Fr2CsScF6 [I4/m, #87] by EV93 → mean electron mass 0.44 m_e
KAg2SbSe4 [I-42m, #121], (100) in-plane biaxial strain of -0.5% by DFT (PBEsol) → density of states within about 0.2 eV of the Fermi level 0.033 states/eV per atom, energy relative to the unstrained cell 0.091 meV/atom, mean in-plane stress, positive in tension -0.109 GPa
FeO [P42/mmc], on the lattice of CuO by DFT (PBEsol) → density of states within about 0.2 eV of the Fermi level 1.142 states/eV per atom, mean Fermi velocity 1.678 10⁵ m/s, spin polarisation near the Fermi level -58.45 %, largest spin moment on one atom 2.229 μB; vs observed: FeO (Fm-3m): ordered moment = 4.03 μB (for Fe, for the composition Fe₀.₉₉O, at 8 K, by neutron diffraction, on a powder)
SrAg2GaGe [Imm2, #44] by optB88-vdW → density of states within about 0.2 eV of the Fermi level 0.375 states/eV per atom
In3Al2As5 [R3m], +4.5% uniaxial strain along [0001], other dimensions held by vdW-DF3-opt1 → energy relative to the unstrained cell 17.56 meV/atom, uniaxial stress, positive in tension 4.685 GPa
K2NiF4-type Ba2SnO4, shear strain of +4.5% between the [001] and [100] directions by DFT-LDA (remark: without LO-TO splitting) → top optical phonon 646 cm-1
NaBiTe2 [R-3m] by PET-MAD-S 1.6 (machine-learned potential) → energy of formation -0.7 eV/atom
NbV2In [P4/mmm] by MACE-MPA-0 (machine-learned potential) → highest zone-centre vibration of the computed cell 221.7 cm⁻¹, energy of mixing from Nb3In and V3In in the P4/mmm structure 3.444 meV/atom
BaAl3Si [I4mm] by DFT (PBEsol) (remark: doubtful: two programs disagree under PBEsol) → volume 22 Å³/atom
AlB2N3 [Cm, #8], (001) in-plane biaxial strain of +1% by r²SCAN+rVV10 → volume 9 Å³/atom
BaZnOTe [P63mc, #186] by DFT (PBEsol) → elastic constant C13 25.74 GPa, elastic constant C33 66.72 GPa, elastic constant C44 22.04 GPa, Poisson's ratio (Hill average) 0.291, longitudinal speed of sound in a polycrystal 3.714 km/s, transverse speed of sound in a polycrystal 2.017 km/s
Cu3Al2NiO6 [C2/m, #12] by DFT (r2SCAN) → volume 10 Å³/atom